Simulation summary

Compound & Symmetry & System & Method & Remark & Result & expt. \\
\hline
Li5BaF7 & P31c & - & r²SCAN & - & magnetic moment 0.00 μ_B/atom & - \\
cubic ZnTe & - & start: PBE & GW (G₀W₀@PBE) & - & calculated electronic band gap 2.35 eV & band gap 2.2 eV (approximate) \\
BaCa & Pm-3m & - & r²SCAN & - & mass density 2.69 g/cm3; cohesive energy (E_coh) 2.01 eV per atom; density of states at the Fermi level 1.74 per eV per atom & - \\
RbLiHfSe3 & Cmcm & - & r2SCAN+rVV10 & - & mass density 5.60 g/cm3; energy above the lowest-energy combination of other phases -8 meV/atom; cohesive energy (E_coh) 4.43 eV per atom & - \\
rhombohedral PdAu & #166 & - & r²SCAN & - & electrical resistivity at 300 K 3.9 μΩ·cm & PdAu (alloy, Fm-3m): resistivity 23.53 μΩ cm (293 K, recommended value from a critical evaluation of measurements) \\
BeBC3N3 & R3m & - & r²SCAN & - & V/N 17.5 Å³ per atom & - \\
ScTaGeH & I4/mmm & - & PBEsol, harmonic & - & softest optical mode frequency at q = 0 in GGA-PBEsol (negative if unstable) 127 cm-1; GGA-PBEsol frequency of the top Gamma-point phonon excluding the LO shift 875 cm-1; min ωph(q) over cell-doubling q (PBEsol, < 0 if imaginary) -33 cm-1; PBEsol minimum phonon frequency ω_min (negative if imaginary, otherwise set to 0) -33 cm-1; highest phonon frequency calculated with PBEsol 885 cm-1 & - \\
trigonal LaGeTaO6 & #149 & - & r²SCAN & without LO-TO splitting & highest Γ-point phonon frequency 762 cm-1 & - \\
monoclinic PbDy2Si2S8 & #15 & temperature: 300 & Boltzmann equation in r2SCAN & - & mean phonon Γ/ω (r2SCAN, 300 K) 12.7 % & - \\
γ-InSe & - & - & optB86b-vdW & - & enthalpy of formation -0.48 eV per atom & formation enthalpy -118 kJ/mol (rhombohedral, 298 K) \\
KTaO3 & Pm-3m & - & r2SCAN, averaged at 300 K & - & ⟨mh*⟩ 2.02 m_0 & - \\
orthorhombic SrF2 & #62 & - & HSE & - & calculated minimum direct energy gap 9.30 eV; mass density 4.65 g/cm3; energy above the lowest-energy combination of other phases 47 meV/atom & SrF2 (fluorite, Fm-3m): density 4.24 g/cm³ \\
orthorhombic Cs3Pd2Ge2Br & #63 & - & r2SCAN+rVV10 & - & mass density 4.77 g/cm3; energy above the lowest-energy combination of other phases 100 meV/atom; cohesive energy (E_coh) 3.31 eV per atom; density of states at the Fermi level 0.28 per eV per atom & - \\
cubic TiRe2Al & #225 & - & BEEF-vdW & - & mass density 12.54 g/cm3; density of states at the Fermi level 1.23 per eV per atom & - \\
trigonal AgScP2S6 & #163 & - & HSE06+D3 & - & calculated minimum direct energy gap 2.98 eV; mass density 3.35 g/cm3; energy above the lowest-energy combination of other phases -38 meV/atom & - \\
cubic perovskite CsMgCl3 & - & - & r2SCAN+rVV10 & - & enthalpy of formation -2.34 eV per atom & - \\
Li6GeSi & P21/m & - & r2SCAN+rVV10 & - & calculated electronic band gap 0.00 eV & - \\
LaNiP & P-6m2 & - & r²SCAN & - & V/N 19.2 Å³ per atom & - \\
monoclinic Cu2SiSe3 & #9 & - & r2SCAN+rVV10 & - & lowest zone-center optical phonon frequency 52 cm-1; top of the phonon spectrum at Γ with the LO–TO correction applied 449 cm-1 & - \\
LiMg2AlO4 & Cmmm & - & time-dependent r2SCAN & - & main EELS peak energy (TDDFT) 24.3 eV & - \\
rhombohedral Al2SnTe4 & #166 & element: Te & r2SCAN, with a core hole & - & mean Te 3d5/2 BE (with core hole) 572.79 eV; ΔEB of Te 3d5/2 (max − min over sites) 1.21 eV & - \\
KH3F4 & R3 & - & r²SCAN & without LO-TO splitting & highest Γ-point phonon frequency 3010 cm-1 & - \\
orthorhombic SrH2 & - & - & r2SCAN+rVV10 & - & pressure derivative of the average refractive index (dn/dP) 7.75 10⁻³ per GPa; maximum stress-optic coefficient 4.13 per TPa; maximum M2 (longitudinal acoustic mode) 2.76 10⁻¹⁵ s³/kg; largest Brillouin scattering figure of merit n⁷p²/ρv 113 10⁻⁹ m² s/kg & - \\
tetragonal NaGaTe2 & #140 & - & HSE06+D3 & - & V/N 26.2 Å³ per atom & - \\